Task: estimate the MS-B86bl result for neutral hydrogen in an interstitial position (H(i)) in Pd3SbO8 (R-3m, No. 166) (24-atom supercell, referenced to the pure elements) (remark: doubtful: it includes the strain energy of another functional's geometry).
Answer: defect formation energy -0.5 eV

Task: estimate the PBEsol result for MoHf4Ge3 (C2/c, No. 15).
Answer: density of states within about 0.4 eV of the Fermi level 0.546 states/eV per atom

Q: What does PBEsol give for neutral antisite indium on the gallium sublattice (InGa) in GaInMgO4 (Imma, No. 74) (28-atom simulation cell)?
A: The calculated widest gap near the Fermi level is 1.922 eV and the calculated gap between filled and empty levels is 1.922 eV.

Q: What does SOGGA give for the (110) facet of IrVNbTi (F-43m, No. 216) (slab thickness = 13.1 Å)?
A: The work function is 4.4 eV.

Task: estimate the vdW-DF2 result for the (100) facet of PbCa2 (Pnma, No. 62) (slab thickness = 7.4 Å).
Answer: electron affinity 3.2 eV

Task: estimate the MACE-MPA-0 (machine-learned potential) result for W substituting for Mo in TiNbMo (P3m1) (1 in 9).
Answer: substitution energy 0.2 eV

Q: What does HSE06 give for the (010) facet of Zn5S2SeTe2 (Cm, No. 8) (slab thickness = 8.1 Å)?
A: The electron affinity is 3.2 eV.

Q: What does HSE06 give for Nb2Ag2SeS5 (Cm, No. 8) (remark: doubtful: it includes the strain energy of another functional's geometry)?
A: The energy of mixing from AgNbSe3 and AgNbS3 in the Cmcm structure is 2.860 meV/atom.

Q: What does r2SCAN give for the neutral silver vacancy (VAg) in Ag3K3Sb2 (R-3m, No. 166) (32-atom simulation cell)?
A: The net spin moment of the cell is 1 μB and the largest spin moment on one atom is 0.189 μB.

Task: estimate the rMGGAC result for YNbN2O (Pmc21).
Answer: hole mass (harmonic mean over directions) 0.949 m_e

Q: What does LDA give for the (100) facet of AlZn (P4/nmm, No. 129) (slab thickness = 9.8 Å) (remark: doubtful)?
A: The work function is 4.3 eV.

Q: What does HSE06 give for silver-site lead (PbAg) in InAg2Au (I4/mmm, No. 139) (substituted fraction x = 1/18)?
A: The density of states within about 0.4 eV of the Fermi level is 0.241 states/eV per atom.

Task: estimate the PBEsol result for the neutral germanium vacancy (VGe) (site 3 of 5) in Si8CGe7 (Pmm2, No. 25) (32-atom supercell, referenced to the pure elements).
Answer: defect formation energy 2.4 eV

Q: What does PBEsol give for neptunium-site zirconium (ZrNp) in Al3Np (Pm-3m, No. 221) (substituted fraction x = 1/8)?
A: The net spin moment of the cell is 4.987 μB and the largest spin moment on one atom is 3.513 μB.

Task: estimate the LDA result for the neutral magnesium vacancy (VMg) in ZrMg2O4 (Fd-3m, No. 227) (28-atom simulation cell).
Answer: net spin moment of the cell 2 μB and largest spin moment on one atom 0.345 μB

Experimentally, undoped ZnGaInO4 (R-3m) has a band gap of 3.27 eV (powder, optical gap).
Task: estimate the AM05+U result for indium-site lutetium (LuIn) in ZnGaInO4 (R3m, No. 160) (substituted fraction x = 1/4).
Answer: calculated widest gap near the Fermi level 1.923 eV and calculated gap between filled and empty levels 1.923 eV

Task: estimate the rev-vdW-DF2 result for neutral antisite titanium on the palladium sublattice (TiPd) in PdTi2N (R-3m, No. 166) (28-atom supercell, referenced to the pure elements) (remark: doubtful: it includes the strain energy of another functional's geometry).
Answer: defect formation energy 0.7 eV

Task: estimate the HSE06 result for NaBa3IrO6 (R-3c).
Answer: density of states within about 0.4 eV of the Fermi level 0.021 states/eV per atom, spin polarisation near the Fermi level -99.78 % and largest spin moment on one atom 1.051 μB

Q: What does GAM give for GaAuZr6 (Pm-3, No. 200)?
A: The density of states within about 0.4 eV of the Fermi level is 1.008 states/eV per atom.

Q: What does HSE06 give for the (100) facet of perovskite SnCaO3 (slab thickness = 8.5 Å)?
A: The mean distance to the nearest neighbour is 2.062 Å, the distance between the film's outermost nuclei is 7.604 Å and the shortest distance between two atoms is 1.939 Å.

Q: What does HSE06 give for the (100) facet of Sn2RhLa (Cmcm, No. 63) (slab thickness = 6.8 Å)?
A: The calculated band gap is 0.0 eV.

Q: What does DD-RSH-CAM give for N substituting for O in LiH2OCl (Pmma) (1 in 8)?
A: The calculated gap between filled and empty levels is 6.714 eV, the net spin moment of the cell is 1 μB and the largest spin moment on one atom is 0.314 μB.

Q: What does r2SCAN give for Zr2Ni2In (Cmmm)?
A: The volume is 18 Å³ per atom.

Task: estimate the optB86b-vdW result for K substituting for Bi (site 2 of 2) in rhombohedral BaBiO3 (R-3) (1 in 8) (remark: doubtful: it includes the strain energy of another functional's geometry).
Answer: substitution energy 1.3 eV